DFT results

monoclinic Ga2 Gd2 Ge5 in C2/m was studied in PBE+U, where its ΔHf equals -0.40 eV/atom.
hexagonal C1 Sn1 in P63mc (+1.5% uniaxial strain along [1-100]) was studied in DFT-PBEsol, where its length of lattice vector a equals 3.588 angstrom, its length of lattice vector c equals 11.59 angstrom, its theoretical density equals 6.786 g/cm3, its average nearest-neighbor distance equals 2.179 angstrom, its shortest bond length from Sn to its first coordination sphere equals 2.178 angstrom and its maximum first-shell bond length around tin equals 2.190 angstrom.
Within MACE-MPA-0 (machine-learned potential), orthorhombic Mo2 W5 in Fmmm (+3.6% uniaxial strain along [010], other dimensions held) is found to have a strain-induced change in total energy of 30.48 meV/atom and a σ (uniaxial, tension positive) of 15.91 GPa.
TiCl4 in P2/c (on the lattice of ZrCl4) was studied in PBE+D3(BJ), where its min. optical phonon freq. at Γ (imag. as negative) equals 32.39 cm^-1, its average electronic part of the relative permittivity equals 3.555 and its mean long-wavelength refractive index equals 1.885.
Within DFT-PBE, FeNi3B4 in Pm is found to have a near-Fermi-level density of states (DOS, window half-width ≈ 0.2 eV) of 0.396 states/eV per atom, a spin polarisation of the electronic states near the Fermi level of -11.96 % and a largest atomic spin magnetic moment of 1.089 Bohr magnetons.
Within PBE+D3(BJ), SrPbAsBr in Pmm2 is found to have a volume of 42.1 Å³ per atom.
Within DFT-PBE, orthorhombic ordered Cd0.25Zn0.75S in Amm2 is found to have a theoretical minimum direct band gap of 1.875 eV. Experimentally, Cd0.25Zn0.75S (alloy, P63mc) has a band gap of 3.2 eV (film, optical absorption).
Within DFT-PBE, rhombohedral Al4 C2 Ge1 in R3m is found to have a volume of 14.6 Å³ per atom.
BP in R-3m was studied in DFT-r2SCAN, where its theoretical minimum direct band gap equals 2.735 eV. In experiments on BP (F-43m), the smallest direct gap is 4.25 eV (film, photo- and electroreflectance).
cubic Ag1 Li2 Sn1 in F-43m was studied in DFT-r2SCAN, where its min. optical phonon freq. at Γ (imag. as negative) equals 120.8 cm^-1.
orthorhombic Br1 In1 O1 in Pmmn (+1.5% uniaxial strain along [010]) was studied in PBE+D3(BJ), where its static dielectric constant κ equals 8.3.
tetragonal Ag3 P1 S4 in I-42m was studied in DFT-PBEsol (remark: doubtful: it includes the strain energy of another functional's geometry), where its ΔHf equals -0.17 eV/atom.